Task: estimate the GGA-PBEsol result for Ti3NbC2N2 (P4mm) (remark: without LO-TO splitting).
Answer: highest zone-center phonon frequency 660 cm⁻¹

Q: What does HSE12 give for Sr2Ir2AlSi (P4mm, No. 99) (remark: without LO-TO splitting)?
A: The highest zone-center phonon frequency is 368 cm⁻¹.

Q: What does HSE give for In3GaAs4 (P-4m2, No. 115) (remark: without LO-TO splitting)?
A: The highest zone-center phonon frequency is 250 cm⁻¹.

Task: estimate the PET-OMAD-S (machine-learned potential) result for MgCd4Se5 (R3m) (+1.2% biaxial strain in the (0001) plane) (remark: without LO-TO splitting).
Answer: highest zone-center phonon frequency 284 cm⁻¹

Q: What does r²SCAN give for Ti4Mn (I4/m) (on the lattice of Ti4Mo) (remark: without LO-TO splitting)?
A: The highest zone-center phonon frequency is 270 cm⁻¹.

Q: What does MACE-MPA-0 (machine-learned potential) give for Pb2HgZnS4 (P3m1, No. 156) (using the Cd2HgZnS4 cell parameters) (remark: without LO-TO splitting)?
A: The highest zone-center phonon frequency is 345 cm⁻¹.

Task: estimate the r²SCAN result for NbPt2 (Immm, No. 71) (+4.5% [100]/[001] shear strain) (remark: without LO-TO splitting).
Answer: highest zone-center phonon frequency 195 cm⁻¹

Task: estimate the GGA-PBEsol result for Pt5Cu (Cmmm, No. 65) (remark: without LO-TO splitting).
Answer: highest zone-center phonon frequency 203 cm⁻¹

Task: estimate the EAM (force field) result for awaruite (Ni3Fe) (uniaxial strain ∥ [110]: -1%) (remark: without LO-TO splitting).
Answer: highest zone-center phonon frequency 316 cm⁻¹

Q: What does HSE give for monoclinic tungsten trioxide (P2_1/c, No. 14) (under uniaxial strain of -3% in the [100] direction, other dimensions fixed) (remark: without LO-TO splitting)?
A: The highest zone-center phonon frequency is 1113 cm⁻¹.

Task: estimate the GGA-PBEsol result for NaAlTe2 (C2, No. 5) (remark: without LO-TO splitting).
Answer: highest zone-center phonon frequency 357 cm⁻¹

Q: What does rVV10 give for ZrSn2S3Se3 (P3m1, No. 156) ((0001)-plane biaxial strain: -1%) (remark: without LO-TO splitting)?
A: The highest zone-center phonon frequency is 309 cm⁻¹.

Task: estimate the GGA-PBEsol result for MgCdZn2TeSe3 (Cm) (remark: without LO-TO splitting).
Answer: highest zone-center phonon frequency 293 cm⁻¹

Q: What does SevenNet-l3i5 (machine-learned potential) give for ilmenite-type MnSnO3 (R-3) (remark: not the ground state; without LO-TO splitting)?
A: The highest zone-center phonon frequency is 575 cm⁻¹.

Q: What does GGA-PBEsol give for Ti2Pt2PbSi (P-4m2, No. 115) (remark: without LO-TO splitting)?
A: The highest zone-center phonon frequency is 316 cm⁻¹.

Task: estimate the DFT-LDA result for half-Heusler TiPtGe (F-43m) (remark: without LO-TO splitting).
Answer: highest zone-center phonon frequency 252 cm⁻¹

Q: What does GGA-PBEsol give for MgBe7S5Se3 (P3m1, No. 156) (remark: without LO-TO splitting)?
A: The highest zone-center phonon frequency is 634 cm⁻¹.

Task: estimate the GGA-PBEsol result for Mg3ZnO4 (Pm-3m, No. 221) ((001)-plane biaxial strain: +1%) (remark: without LO-TO splitting).
Answer: highest zone-center phonon frequency 526 cm⁻¹

Task: estimate the GGA-PBEsol result for TiW3 (Immm, No. 71) (using the TiCr3 cell parameters) (remark: without LO-TO splitting).
Answer: highest zone-center phonon frequency 431 cm⁻¹

Task: estimate the HSE result for Al2In2N2PAs (Pmm2) (-1% biaxial strain in the (100) plane) (remark: without LO-TO splitting).
Answer: highest zone-center phonon frequency 593 cm⁻¹

Q: What does PET-MAD-S 1.6 (machine-learned potential) give for ZrTiCo2Cu2In2 (P-4m2, No. 115) ((110)-plane biaxial strain: -1.6%) (remark: without LO-TO splitting)?
A: The highest zone-center phonon frequency is 241 cm⁻¹.

Q: What does r²SCAN give for MgMo2O4 (Fd-3m, No. 227) (under 6 GPa pressure) (remark: without LO-TO splitting)?
A: The highest zone-center phonon frequency is 779 cm⁻¹.

Q: What does GGA-PBEsol give for LaAgAs (P6_3/mmc, No. 194) (remark: without LO-TO splitting)?
A: The highest zone-center phonon frequency is 209 cm⁻¹.

Q: What does r²SCAN give for Cd2AgGaTe4 (I-42m, No. 121) (remark: without LO-TO splitting)?
A: The highest zone-center phonon frequency is 193 cm⁻¹.

Q: What does MACE-MPA-0 (machine-learned potential) give for Ba2LaTaO6 (R-3, No. 148) (uniaxial strain ∥ [1-100]: +1.6%) (remark: without LO-TO splitting)?
A: The highest zone-center phonon frequency is 733 cm⁻¹.

Q: What does r²SCAN give for MgHg7SSe7 (P3m1, No. 156) (remark: without LO-TO splitting)?
A: The highest zone-center phonon frequency is 289 cm⁻¹.

Task: estimate the r²SCAN result for PbSnTe2 (R3m, No. 160) (uniaxial strain ∥ [1-100]: -1.2%) (remark: without LO-TO splitting).
Answer: highest zone-center phonon frequency 140 cm⁻¹
In experiments on unstrained Pb0.5Sn0.5Te (alloy, cubic rocksalt, Fm-3m), the highest zone-centre phonon is 29.04 cm⁻¹ (5 K, inelastic neutron scattering).

Q: What does SevenNet-l3i5 (machine-learned potential) give for lead metastannate (PbSnO3) (Pnma, No. 62) (remark: without LO-TO splitting)?
A: The highest zone-center phonon frequency is 642 cm⁻¹.

Q: What does HSE give for Ni2AuCd (P4/mmm, No. 123) (uniaxial strain ∥ [100]: +0.5%) (remark: without LO-TO splitting)?
A: The highest zone-center phonon frequency is 217 cm⁻¹.

Task: estimate the HSE result for HfCuCd (P4/nmm, No. 129) (remark: without LO-TO splitting).
Answer: highest zone-center phonon frequency 192 cm⁻¹

Q: What does GGA-PBEsol give for Pd5Pb7 (I4mm, No. 107) (using the Pd5Sn7 cell parameters) (remark: without LO-TO splitting)?
A: The highest zone-center phonon frequency is 205 cm⁻¹.

Q: What does GGA-PBEsol give for HfCu2 (P6/mmm, No. 191) ((0001)-plane biaxial strain: +0.75%) (remark: without LO-TO splitting)?
A: The highest zone-center phonon frequency is 237 cm⁻¹.